DFT results

Compound; Space group; Theory; Second-order elastic constant C12 [GPa]; Second-order elastic constant C44 [GPa]; Maximum spin magnetic moment on a single atom [μ_B]; experimental value
Co; Fm3̄m, #225; LDA; 223.9; 183.5; 1.493; "C12 160 GPa (298 K), C44 92 GPa (298 K); Co (cubic close-packed (fcc), nanocrystalline, Fm-3m): ordered moment 1.8 μB (film, 21.6 nm, for Co, 300 K, SQUID magnetometry)"